Calculated properties

Within HSE12s, the (001) surface plane of Al₉NbTi₂ [Immm] (17.2 Å slab) (remark: doubtful: it includes the strain energy of another functional's geometry) is found to have a surface energy of 2.02 J/m2.
Within r²SCAN+SOC, Sb-site Se (next to 1 Al and 3 In) in AlAs₄In₅Sb₂ [P1] (1/4 substitution) (remark: doubtful: it includes the strain energy of another functional's geometry) is found to have a substitution energy of -0.35 eV.
Within vdW-DF3-opt2, B-site Cl (site 1 of 3) in B₄Ta₃W₃ [Cm] (1/12 substitution) is found to have a density of states within about 0.4 eV of the Fermi level of 0.395 states/eV per atom.
Within DFT-HSE06, the (100) surface of TaNbSn [I4mm] (3.5 Å film) (remark: doubtful) is found to have a density of states within about 0.2 eV of the Fermi level of 0.413 states/eV per atom.
Within DFT (LDA), the (001) surface plane of Ru₄ScSn₆ [I4̄2m] (9.8 Å slab) is found to have a calculated band gap of 0.00 eV.
GeI₂ [R3̄m] was studied in DFT-HSE06, where its calculated smallest direct gap equals 2.618 eV and its hole mass (harmonic mean over directions) equals 1.461 m_e. Measurements on GeI2 (P-3m1) find a band gap of 2.59 eV (optical measurement).
Within SG4, CdGe₂La₈Mg₅ [I4/mmm] is found to have a volume of 28.5 Å³/atom.
Within vdW-DF2, AlFeRu₂ [R3̄m] is found to have a density of states within about 0.4 eV of the Fermi level of 0.786 states/eV per atom and a largest spin moment on one atom of 2.544 μB.